trigonal Al3BN2P2 (P3m1) was studied in DFT (r2SCAN), where its formation energy equals -0.81 eV per atom.
rhombohedral Ga3Se3S (R-3m) was studied in TM, where its formation energy equals -0.46 eV per atom.
monoclinic Li4Sn2S5O (Cm) was studied in hybrid DFT (HSE06), where its theoretical band gap equals 1.77 eV.
Within LDA+U, tetragonal LaNb2Al4 (I4/mmm) is found to have a volume of 18.6 Å³ per atom.
Within GFN1-xTB (tight binding), trigonal Ge3Si2C (P3m1) (+1.5% uniaxial strain along [0001]) is found to have a volume of 19.9 Å³ per atom.
Within DFT-PBEsol, SrCa5Ir2O12 (P1) is found to have a formation energy of -2.21 eV per atom.
monoclinic ordered Cd0.5Hg0.25Zn0.25S (Pm) (Pm order with 46% unlike pairs) was studied in DFT-PBEsol, where its volume equals 23.5 Å³ per atom.
monoclinic ordered CuBS1.5Se0.5 (C2) (C2 order with 42% unlike pairs) was studied in DFT-PBEsol, where its electron effective mass equals 0.44 electron masses.
Within HSE06+D3, Bi3SbS2Te4 (R3m) is found to have a lattice constant a of 4.208 Å, a lattice constant c of 60.58 Å, a density of 7.097 g/cm³, a mean distance to the nearest neighbour of 2.955 Å, a shortest distance from Te to its first shell of neighbours of 3.002 Å and a longest distance from Te to its first shell of neighbours of 3.239 Å.
Within vdW-DF-cx, tetragonal AgGaS2 (P-4m2) (on the lattice of AgGaSe2) is found to have a theoretical band gap of 0.15 eV. Measurements on unstrained AgGaS2 (chalcopyrite, I-42d) find a band gap of 2.63 eV (direct).
Within DFT (r2SCAN), Sr4AuZn3 (Pmm2) (-3% biaxial strain in the (001) plane, other dimensions held) (remark: doubtful) is found to have an energy relative to the unstrained cell of 12.94 meV/atom.
tetragonal Dy2RePt3Si4 (P-4m2) was studied in DFT-PBEsol, where its density equals 11.89 g/cm³, its mean distance to the nearest neighbour equals 2.562 Å, its lattice constant a equals 4.154 Å, its lattice constant c equals 9.785 Å and its mean distance from the Dy site to its 16 nearest neighbours equals 3.191 Å.
Within B3LYP, monoclinic ordered GaSb0.25As0.75 (Cm) (-1.5% uniaxial strain along [001]) is found to have a theoretical band gap of 0.81 eV. In experiments on GaSb0.25As0.75 (alloy, F-43m), the band gap is 1.08 eV (film, 300 K, photoemission).
BaHOI (P63mc) was studied in SevenNet-0 (machine-learned potential), where its shear modulus (Hill average) equals 9.26 GPa, its Young's modulus (Hill average) equals 24.55 GPa, its elastic constant C11 equals 40.57 GPa, its elastic constant C12 equals 19.63 GPa, its elastic constant C13 equals 11.17 GPa and its elastic constant C33 equals 46.12 GPa.
Within DFT-PBEsol, orthorhombic AuCuS (Cmcm) is found to have a bulk modulus of 69 GPa.
Within hybrid DFT (HSE06), monoclinic Y3CoC4 (C2/m) is found to have a theoretical band gap of 0.00 eV.
tetragonal ZnIn2Se4 (P-42m) was studied in DFT-PBEsol, where its elastic constant C13 equals 30.70 GPa, its elastic constant C33 equals 54.06 GPa, its elastic constant C44 equals 29.36 GPa, its Poisson's ratio (Hill average) equals 0.275, its longitudinal speed of sound in a polycrystal equals 3.469 km/s and its transverse speed of sound in a polycrystal equals 1.932 km/s.
Within Stillinger-Weber (force field), wurtzite ZnS is found to have a volume of 19.7 Å³ per atom. Measurements on it find a volume of 19.81 Å³/atom (diffraction).
Within AM05, Mg4AgAl3 (P4/mmm) is found to have a volume of 18.8 Å³ per atom.
Within DFT-PBEsol, monoclinic Ag2TaPO6 (C2/m) is found to have an electron effective mass of 0.56 electron masses.
hexagonal Pt2Ga (P63/mmc) was studied in PET-OMat-S (machine-learned potential), where its volume equals 15.4 Å³ per atom. In experiments on Pt2Ga (Pmma), the volume is 14.67 Å³/atom (diffraction).
Within MACE-MPA-0+D3(BJ) (machine-learned potential), C5H5N3O (P-1) (at 4 GPa) is found to have a lowest optical phonon at the zone centre (negative if imaginary) of 70.44 cm⁻¹.
cubic HfFeIr6 (Fm-3m) was studied in DFT (r2SCAN) (remark: not the ground state), where its magnetic moment equals 0.45 μB per atom.
Within r2SCAN-L, monoclinic SrSnSb2O8 (C2/m) is found to have a theoretical smallest direct gap of 1.974 eV.